{"formula": "ordered Mg0.5Zn0.5Te", "sg": "P3m1", "case": "neutral V_Te (next to 3 Mg and 1 Zn), 36-atom supercell", "xc": "HSE06@PBE", "theoretical largest energy gap near the Fermi level [eV]": 2.069, "theoretical energy gap between occupied and unoccupied states [eV]": 2.069}
{"formula": "O3-NaCoO2 (11-20) surface", "sg": "R-3m", "case": "thickness t = 5.8 Å", "xc": "HSE", "theoretical energy band gap [eV]": 2.64}
{"formula": "ordered Ti0.5Zr0.5C (110) surface", "sg": "P4/mmm", "case": "thickness t = 11.4 Å", "xc": "GGA-PBE", "average DOS within approximately ±0.2 eV of the Fermi level [states/eV per atom]": 0.210}
{"formula": "WMoSe3Te", "sg": "P3m1", "case": "Nb_W, 1 of 4 replaced", "xc": "GGA-PBE", "remark": "doubtful: the moment doesn't fit the electron count, so bands are partly filled on this k-mesh", "total magnetic moment per cell [Bohr magnetons]": 0.623, "largest local magnetic moment (spin contribution) [Bohr magnetons]": 0.145}
{"formula": "MoAl5", "sg": "P6322", "case": "Cd_Al (site 2 of 3), 1 of 30 replaced", "xc": "LDA", "remark": "doubtful: it includes the strain energy of another functional's geometry", "substitutional energy [eV]": 1.22}
{"formula": "β-Si3N4 (0001) surface", "case": "thickness t = 4.4 Å", "xc": "SCAN", "IP [eV]": 6.07}
{"formula": "HfTiIr2Si4", "sg": "Pm", "case": "Co_Ir (site 1 of 2), 1 of 8 replaced", "xc": "GGA-PBEsol", "a [angstrom]": 4.689, "unit-cell parameter b [angstrom]": 3.845, "lattice parameter c [angstrom]": 6.392, "average distance from the dopant site to its 7 nearest neighbors [angstrom]": 2.566, "relative change in volume per atom [%]": -0.690}
{"formula": "B2 AuMg (110) surface", "sg": "Pm-3m", "case": "thickness t = 4.6 Å", "xc": "PBE+D3(BJ)", "remark": "doubtful: it includes the strain energy of another functional's geometry", "surface energy σ [J m-2]": 1.33}
{"formula": "Ta2VC3", "sg": "Immm", "xc": "GGA-PBE", "average DOS within approximately ±0.2 eV of the Fermi level [states/eV per atom]": 0.440}
{"formula": "cubic SrTiO3", "sg": "Pm-3m", "measured": "shear modulus = 112.8 GPa (pulse-echo ultrasonics at ambient conditions), Young's modulus = 285 GPa, C11 = 316 GPa (cubic perovskite), C12 = 102.5 GPa (single crystal, 293 K, ultrasonic), C44 = 121.5 GPa (cubic, single crystal, 298 K), Poisson's ratio = 0.24", "xc": "GGA-PBE", "G_Hill [GPa]": 108.8, "Young's modulus (Voigt–Reuss–Hill average) [GPa]": 269.2, "elastic stiffness coefficient c11 [GPa]": 315.6, "elastic stiffness coefficient c12 [GPa]": 98.48, "elastic stiffness coefficient c44 [GPa]": 108.9, "ν_VRH": 0.237}
{"formula": "L12-ordered Fe3Pt (111) surface", "case": "thickness t = 4.2 Å", "xc": "GGA-PBE", "net magnetic moment μ [μB per atom]": 2.32}
{"formula": "SnGeSi6C8", "sg": "Cm", "xc": "PBE+D3", "hole effective mass (harmonic mean over directions) [m₀]": 0.561}
{"formula": "ScVBr6", "sg": "P-31m", "case": "Mg substituting for Sc, 1 in 6", "xc": "rVV10", "substitutional energy [eV]": 2.07}
{"formula": "wurtzite AlN", "sg": "P63mc", "case": "(11-20) surface, 9.4 Å film", "xc": "GGA-PBE", "mean nearest-neighbour (NN) spacing [angstrom]": 1.852, "film thickness (nucleus to nucleus) [angstrom]": 7.802, "smallest interatomic separation [angstrom]": 1.796}
{"formula": "GaSe", "case": "neutral V_Ga in a sheet, 36-atom simulation cell, Se-rich chemical potentials", "xc": "GGA-PBE", "formation energy [eV]": 1.67}
{"formula": "zincblende HgTe (110) surface", "case": "thickness t = 9.4 Å", "measured": "HgTe (F-43m): ionisation energy = 5.5 eV (photoelectric threshold)", "xc": "GGA-PBE", "IP [eV]": 5.00}